Calculated properties

ordered Mg$_{0.5}$Zn$_{0.5}$O (space group P4/nmm); HSE06; calculated direct band gap: 4.781 eV; vs experiment: Mg0.5Zn0.5O (alloy, P63mc): band gap 4.5 eV (film)
Ca4 Pb1 Te5 (space group I4/mmm); HSE06; calculated direct band gap: 1.731 eV
Cd1 O3 Sr2 (space group P$\bar{3}$m1); LDA; calculated direct band gap: 2.329 eV
K1 Li1 S1, slab model of the (100) surface, thickness: approx. 13 Å; HISS+SOC; calculated direct band gap: 3.833 eV
ordered Sn$_{0.5}$Ge$_{0.5}$Te (space group Cm); HSE06; calculated direct band gap: 0.336 eV
ordered Si$_{0.5}$Sn$_{0.5}$ (space group Pnnm), (100)-oriented surface, 12.0-Å-thick slab passivated with hydrogen; HSEsol; calculated direct band gap: 1.726 eV
Ga1 I5 Rb4 (space group I4), (100)-oriented surface, slab thickness = 11.2 Å; HSE06; calculated direct band gap: 4.088 eV
Br1 Ca4 I1 N2 (space group R$\bar{3}$m), (11$\bar{2}$0)-oriented surface, slab thickness = 5.6 Å; HISS+SOC; calculated direct band gap: 1.571 eV
Br5 In2 K3 (space group I4/mmm); HSEsol; calculated direct band gap: 2.428 eV; direction-averaged hole mass m$_h$ (harmonic mean): 0.443 m₀
Hf1 S2 Se2 Zr1 (space group Cm), 2D slab, 2-layer-thick film; sX-LDA; calculated direct band gap: 1.075 eV
Na1 S2 Sb1, slab model of the (001) surface, ~11 Å thick, outermost Na replaced by Ag; HSE06; calculated direct band gap: 0.881 eV
F2 I1 K1 O2 (space group Pca2$_1$), (100)-oriented surface, slab thickness = 12.4 Å; mBEEF; calculated direct band gap: 4.757 eV